According to TM, Ca₃MgMo₄O₁₆ (C2) (remark: doubtful: it includes the strain energy of another functional's geometry) has a formation energy of -2.47 eV per atom. According to MS2, AlAs₂Ga₂P(010) surface (Imm2) (11.9 Å thin film) has an electron affinity of 4.23 eV. At the PET-OMat-S (machine-learned potential) level, La2NiCuO6 (R-3) shows an elastic constant C44 of 54.50 GPa, a Poisson's ratio (Hill average) of 0.328, a longitudinal speed of sound in a polycrystal of 5.608 km/s, a transverse speed of sound in a polycrystal of 2.835 km/s and an elastic Debye temperature of 415.0 K. According to optB86b-vdW, FeCo2SiGe (Pmma) (remark: doubtful: it includes the strain energy of another functional's geometry) has an energy of mixing from FeCo2Ge2 and FeCo2Si2 in the Pmma structure of 14.14 meV/atom. According to DFT (r2SCAN), FeRhPdZn (F-43m) has a formation energy of -0.36 eV per atom. According to DFT-PBEsol, the (101) surface of Pt2Ni3 (I4/mmm) (7.9 Å film) has a work function of 5.02 eV. According to WC, SrCa3MgZn3 (Fmmm) (remark: doubtful: it includes the strain energy of another functional's geometry) has an energy of mixing from Sr4MgZn3 and Ca4MgZn3 in the I4/mmm structure of 7.959 meV/atom. At the DFT-PBEsol level, As substituting for Sb in Ba2MgSbO6 (Fm-3m) (1 in 4) shows a substitution energy of 0.49 eV. At the hybrid DFT (HSE06) level, zinc incorporated on the gold sublattice (12-fold site) in Au₆CaGe₂ (P4/mmm) (1 out of 24) shows a substitution energy of -0.48 eV. At the DFT (r2SCAN) level, a neutral Ge-on-Nb antisite in NbRu3Ge2 (P4/mmm) (24-atom cell) shows a density of states within about 0.4 eV of the Fermi level of 0.400 states/eV per atom. In experiments on bulk Mn3Pt (cubic L1_2, Pm-3m), the band gap is 0 eV (metallic, no gap). According to PBEsol+DMFT, Mn₃Pt(311) surface (Pm-3m) (5.4 Å thin film) has a theoretical band gap of 0.00 eV. At the r2SCAN+D3(BJ) level, zinc incorporated on the germanium sublattice in GeHf₂Si₇Ti₂ (C2) (1 out of 4) shows a density of states within about 0.4 eV of the Fermi level of 0.344 states/eV per atom.